Computed values

HfTiC2 [I41/amd]
functional: GGA-PBEsol
formation energy per atom: -0.9 eV/atom

ringwoodite (magnesium orthosilicate), uniaxial ε_[001] = +2.4%, ε⊥ = 0
functional: HSE06@PBE
calculated smallest valence-to-conduction band gap at the same k-point: 6.647 eV
measured: unstrained Mg2SiO4 (forsterite, Pnma): band gap 8.7 eV (300 K, normal-incidence specular reflectance)

β-lead(II) fluoride
functional: GGA-PBEsol
V/N: 17 Å^3/atom
measured: volume 17.38 Å³/atom (diffraction)

HfSiC2 [P-4m2, no. 115], under biaxial strain of -0.75% in the (001) plane
functional: GGA-PBEsol
G_Hill: 33.89 GPa
E_VRH: 95.72 GPa
elastic constant C11: 338.9 GPa
elastic constant C12: 61.24 GPa
elastic constant C13: 135.2 GPa
elastic constant C33: 298.5 GPa